DFT results

With PBE, we obtain for MgLi2SiO4 [P-3m1, trigonal] a ΔH_f of -1.7 eV/atom.
Calculations on Nb4TaN5 [R-3m, rhombohedral] with LDA yield a ΔH_f of -1.4 eV/atom.
Calculations on LaNi2ZnSi [I4mm, tetragonal] with RPBE (remark: doubtful: it includes the strain energy of another functional's geometry) yield a ΔH_f of -0.5 eV/atom.
Calculations on ScInN2 [P-1, triclinic] with WC yield a ΔH_f of -1.2 eV/atom.
With r2SCAN, we obtain for AgAl3 [C2/m, monoclinic] (C2/m starting geometry) (remark: doubtful: it includes the strain energy of another functional's geometry) a ΔH_f of 0.0 eV/atom.
Calculations on ZrVSe4 [Pc, monoclinic] with LDA (remark: doubtful: it includes the strain energy of another functional's geometry) yield a ΔH_f of -0.9 eV/atom.
With r2SCAN, we obtain for Sr2SnTiO6 [P4/mmm] (started as P4mm) a ΔH_f of -3.0 eV/atom.
With LDA, we obtain for NaHgSb [P6_3/mmc, hexagonal] a ΔH_f of -0.2 eV/atom.
With LDA, we obtain for Si4CGe3 [Amm2, orthorhombic] a ΔH_f of 0.3 eV/atom.
With PBE, we obtain for CdIn2Se4 [Aem2, orthorhombic] a ΔH_f of -0.6 eV/atom.
Calculations on CuBi2TiO6 [P4mm] with LDA (remark: doubtful: it includes the strain energy of another functional's geometry) yield a ΔH_f of -1.9 eV/atom.
With LDA, we obtain for α-Sb2O3 (remark: doubtful: it includes the strain energy of another functional's geometry) a ΔH_f of -1.6 eV/atom. In experiments on it, the formation enthalpy is -708.8 kJ/mol (cubic, 298 K).
With revPBE, we obtain for LuYO3 [P3m1, trigonal] a ΔH_f of -3.4 eV/atom.
With vdW-DF-cx, we obtain for WReS2Se2 [P3m1, trigonal] (remark: doubtful: it includes the strain energy of another functional's geometry) a ΔH_f of -0.5 eV/atom.
With r2SCAN, we obtain for Au3Cu5Sb8 [P-3m1, trigonal] (remark: doubtful: it includes the strain energy of another functional's geometry) a ΔH_f of 0.0 eV/atom.
With LDA, we obtain for W2MoSnS8 [P-6m2] (remark: doubtful: it includes the strain energy of another functional's geometry) a ΔH_f of -0.8 eV/atom.
Calculations on HgMg4S5 [R3m, rhombohedral] with r²SCAN+rVV10 (remark: doubtful: it includes the strain energy of another functional's geometry) yield a ΔH_f of -1.4 eV/atom.
With LDA, we obtain for IrNi3Si4 [Pm] a ΔH_f of -0.6 eV/atom.
Calculations on RbH2PO4 [I-42d] with r2SCAN yield a ΔH_f of -2.0 eV/atom. When RbH2PO4 (I-42d) is measured, the formation enthalpy is -1569.7 kJ/mol (298 K).
Calculations on Zr5Al2C3 [R-3m, rhombohedral] with PBE+rVV10L (remark: doubtful: it includes the strain energy of another functional's geometry) yield a ΔH_f of -0.8 eV/atom.
With PBE+U, we obtain for CsFeTe2O6 [P6_3mc, hexagonal] a ΔH_f of -1.7 eV/atom.
With WC, we obtain for fergusonite YTaO4 [C2/c, monoclinic] (remark: doubtful: it includes the strain energy of another functional's geometry) a ΔH_f of -3.3 eV/atom. Experiment gives it a formation enthalpy of -2067 kJ/mol (powder, 298 K, oxide melt solution calorimetry).
With PBE, we obtain for Hf3Zr2N5 [R-3m, rhombohedral] a ΔH_f of -1.8 eV/atom.
Calculations on GdWO4Br [P-1, triclinic] with PBE+U yield a ΔH_f of -2.6 eV/atom.